DFT results

Calculations on BeSnPAs (Cc) with HSE06 yield a Debye temperature from elastic constants of 399.4 K.
With HSE06, we obtain for MnIrCoAl (P4/nmm) (+0.8% uniaxial strain along [001]) a calculated bandgap of 0.00 eV.
With HSE06, we obtain for Ni$_{2}$CrTaO$_{6}$ (R3) a calculated bandgap of 3.96 eV.
With r2SCAN+D3(BJ)+SOC, we obtain for ZrICl (P$\bar{1}$) (remark: doubtful: it includes the strain energy of another functional's geometry) a ΔH$_{f}$ of -1.61 eV/atom.
Calculations on CrPt$_{2}$Cd (P4/mmm) (under uniaxial strain of +2.4% in the [110] direction, other dimensions fixed) with MACE-MPA-0 (machine-learned potential) yield an E$_{strained}$ − E$_{unstrained}$ of 5.059 meV/atom and a uniaxial stress σ (positive in tension) of 4.145 GPa.
Calculations on Nb$_{6}$Si$_{2}$BC (C2/m) (at the lattice parameters of Zr$_{6}$Si$_{2}$BC) with vdW-DF-cx yield a density of electronic states g(E) within roughly 0.2 eV on either side of the Fermi level of 0.556 states/eV per atom.
Calculations on Hg$_{3}$ZnSTe$_{3}$ (R3m) (strained +5.4% in shear between [11$\bar{2}$0] and [0001]) with HSE06 yield an E$_{strained}$ − E$_{unstrained}$ of 3.624 meV/atom and a tangential stress of 0.678 GPa.
Calculations on MgCd$_{3}$Se$_{3}$Te (P3m1) with HLE16 yield a hole conductivity effective mass (directional harmonic mean) of 0.502 m_0.
With GW (G₀W₀@PBE), we obtain for γ-molybdenum monocarbide a calculated bandgap of 0.00 eV. When MoC (phase not stated) is measured, the band gap is 0 eV (a metal, no gap).
Calculations on lithium aluminium oxide (Aem2) with rigid-ion Morse (force field) yield a mean atomic volume of 9.7 Å3/atom. Measurements on LiAlO2 (P41212) find a volume of 10.43 Å³/atom (345 K, diffraction).
Calculations on Ta2MnPd9 (I4/mmm) (I4/mmm order with 67% unlike pairs) with r²SCAN (remark: not the ground state) yield a calculated bandgap of 0.00 eV.
With EAM (force field), we obtain for Ag$_{4}$PdCu$_{3}$ (C2/m) a G$_{H}$ of 37.87 GPa, a VRH-averaged elastic modulus E of 103.1 GPa, a Poisson's ratio (Voigt–Reuss–Hill average) of 0.361, a polycrystalline longitudinal sound velocity of 4.176 km s⁻¹, a polycrystalline transverse sound velocity of 1.946 km s⁻¹ and a Debye temperature from elastic constants of 263.8 K.
Calculations on Y$_{7}$In$_{2}$Se$_{3}$ (C2/m) with r²SCAN yield a shortest bond length from Se to its first coordination sphere of 2.807 Å and a longest center-to-vertex distance in the Se coordination polyhedron of 2.919 Å.
With r²SCAN, we obtain for V$_{4}$W$_{3}$ (I4/mmm) a density of electronic states g(E) within roughly 0.2 eV on either side of the Fermi level of 1.021 states/eV per atom.
With MACE-MPA-0 (machine-learned potential), we obtain for LuInO$_{3}$ (R3c) a ΔH$_{f}$ of -2.76 eV/atom.
Calculations on Ca2Ag3Ga (R-3m) with GGA-PBEsol yield a mean atomic volume of 20.7 Å3/atom.